Formula; Symmetry; System; Functional; Remark; Highest phonon wavenumber at q = 0 (without LO–TO splitting) [cm⁻¹]; experiment
SrB6; Pm-3m, cubic; -; PET-OMat-S (machine-learned potential); without LO-TO splitting; 1187; -
Li2Mg4PtNi; R-3m, rhombohedral; -; PET-OMat-S (machine-learned potential); without LO-TO splitting; 368; -
LaMnPS; P4/nmm; -; MACE-MPA-0 (machine-learned potential); "doubtful: it relaxed to a cell whose proportions differ from the given one's by over 8%; without LO-TO splitting"; 331; -
CdS; P6_3mc, hexagonal; -; DFT (r2SCAN); without LO-TO splitting; 296; CdS (F-43m): highest zone-centre phonon 246 cm⁻¹ (film, 4.1 nm, 100 K, in situ resonant Raman)
CuAl; P4/mmm; -; DFT (PBE); without LO-TO splitting; 245; -
Al2AsSb; P3m1, trigonal; (0001) plane strained biaxially by -3%, remaining dimensions unchanged; PET-OMat-S (machine-learned potential); without LO-TO splitting; 376; -
Al3As2Sb; P3m1; -1.5% uniaxial strain along [0001]; DFT (PBEsol); without LO-TO splitting; 373; -
RuCoAl2; P4/mmm, tetragonal; -; DFT (LDA); without LO-TO splitting; 406; -
Sn2NF4Cl; Pmmm, orthorhombic; -; PET-MAD-S 1.6 (machine-learned potential); without LO-TO splitting; 823; -
YScInN3; P3m1, trigonal; -; vdW-DF2; without LO-TO splitting; 547; -
FeRu3PtNi3; P-4m2; -; PET-OMat-S (machine-learned potential); without LO-TO splitting; 243; -
alpha-Sn; Fd-3m, cubic; external pressure of 3 GPa; MACE-MPA-0 (machine-learned potential); without LO-TO splitting; 171; Sn (diamond cubic (alpha-Sn), Fd-3m): highest zone-centre phonon 198 cm⁻¹ (film, 300 K, Raman spectroscopy)